formula  space group  case  method  result  lab value
La4Pt6O19  P-3m1, #164  -  DFT (r2SCAN)  density ρ 8.35 g/cm^3; decomposition energy ΔEd (compound minus competing phases) 160 meV/atom; cohesive energy Ec 5.20 eV per atom; Fermi-level density of states 0.19 per eV per atom  -
ordered BiCd0.5Zn0.5O2Cl  Pm, #6  (110) surface  r²SCAN+D4  surface energy σ 0.55 J m-2  -
orthorhombic PrNiO3  -  ion: O, by: vacancy, directions: 3  a learned potential (on structures that it relaxed and DFT didn't)  activation energy for oxygen migration in all three dimensions by the vacancy mechanism, from a machine-learned interatomic potential 0.96 eV  -
Mg4Ir7As6  Im-3m, #229  -  DFT (r2SCAN)  volume 15.7 Å³/atom  volume 15.53 Å³/atom (diffraction)
Laves phase CsBi2  -  -  r²SCAN+rVV10  density ρ 8.05 g/cm^3; decomposition energy ΔEd (compound minus competing phases) -42 meV/atom; cohesive energy Ec 2.36 eV per atom; Fermi-level density of states 0.43 per eV per atom  -
Nd2Sc13Hf15N30  C2/m, #12  -  DFT (r2SCAN)  density ρ 9.31 g/cm^3; decomposition energy ΔEd (compound minus competing phases) 19 meV/atom; Fermi-level density of states 0.23 per eV per atom  -
Hf3Ta2Si3N  P6_3/mcm, #193  -  DFT (r2SCAN)  bulk modulus B 204 GPa  -
La7Pd3  P6_3mc, #186  -  BEEF-vdW  net magnetization 0.00 μ_B/atom  -
Mo4S35  P-1, #2  -  r²SCAN+D4  shear modulus of elasticity 13 GPa; Young modulus 33 GPa  -
Zr3Os3SiP2  P-62m, #189  -  DFT (r2SCAN)  bulk modulus B 241 GPa  -
MnRuIrSi  F-43m, #216  -  DFT (r2SCAN)  shear modulus of elasticity 121 GPa; Young modulus 314 GPa  -
YbAl2O4  P2_1, #4  -  hybrid DFT (HSE06)  net magnetization 0.00 μ_B/atom  -